Calculations on the neutral Hᵢ defect in hafnium selenide Hf₂Se₃ (No. 148) (30-atom cell) with LDA yield a density of states within about 0.4 eV of the Fermi level of 0.421 states/eV per atom.
As measured, AgGaSe2 (I-42d) has a band gap of 1.83 eV (chalcopyrite, 300 K). Calculations on chalcopyrite silver selenogallate with HSE06 yield a calculated widest gap near the Fermi level of 1.406 eV and a calculated gap between filled and empty levels of 1.406 eV.
With HSEsol, we obtain for a SrCF(010) slab (No. 12) (10.2 Å film) an electron affinity of 0.84 eV.
Calculations on the neutral V_In defect (site 1 of 2) in indium gallium aluminum nitride In₂Ga₂Al₃N₇ (No. 160) (42-atom cell) with r²SCAN yield a net spin moment of the cell of 3 μB and a largest spin moment on one atom of 0.589 μB.
With r2SCAN+rVV10, we obtain for Sb substituting for Se (next to 4 Cu) in Cu4TeSe5 (Pmmn) (1 in 20) a density of states within about 0.4 eV of the Fermi level of 0.540 states/eV per atom.
Calculations on a (100) slab of hafnium palladium germanide Hf₂PdGe₂ (No. 127) (6.5 Å film) with mBEEF yield a density of states within about 0.2 eV of the Fermi level of 0.426 states/eV per atom.
When undoped InGaZnO4 (R-3m) is measured, the band gap is 3.27 eV (powder, optical gap). Calculations on Cd substituting for In in InGaZnO4 (R3m) (1 in 4) with HSE06 yield a calculated widest gap near the Fermi level of 2.419 eV, a calculated gap between filled and empty levels of 0.000 eV, a net spin moment of the cell of 1 μB and a largest spin moment on one atom of 0.177 μB.
Calculations on the tantalum cobalt telluride TaCoTe₅ (No. 63) with rVV10 yield a density of states within about 0.4 eV of the Fermi level of 0.644 states/eV per atom, a shear modulus (Hill average) of 17.91 GPa, a Young's modulus (Hill average) of 46.77 GPa and a Poisson's ratio (Hill average) of 0.306.
With PBEsol, we obtain for a (001) slab of yttrium scandium nitride YScN₂ (No. 141) (11.6 Å film) an electron affinity of 3.28 eV.
Calculations on Sc3Hf3MnTe2 (P-62m) with r2SCAN+rVV10 (remark: doubtful) yield a volume of 21.5 Å³/atom.
Calculations on the neutral Mg_Pd defect (site 3 of 4) in Ca-Mg-Pd compound Ca₃MgPd₈ (No. 8) (36-atom cell) with r²SCAN yield a density of states within about 0.4 eV of the Fermi level of 0.447 states/eV per atom.
Calculations on a (001) slab of hafnium niobium germanide HfNb₂Ge (No. 63) (4.1 Å film) with PBEsol yield a density of states within about 0.2 eV of the Fermi level of 1.183 states/eV per atom.
With HISS, we obtain for an Al₄PAs₃(112̄0) slab (No. 156) (6.0 Å film) an electron affinity of 4.23 eV.
With PET-OMat-S (machine-learned potential), we obtain for Sc4Ag2MgCu (Amm2) a volume of 20.1 Å³/atom.
With PBEsol, we obtain for a (100) slab of yttrium scandium aluminum nitride Y₂Sc₂AlN₅ (No. 12) (18.8 Å film) an ionization energy of 2.87 eV.
With HSE06, we obtain for a clinopyroxene manganese metagermanate(001) slab (7.7 Å film) (remark: not the ground state) an ionization energy of 6.22 eV.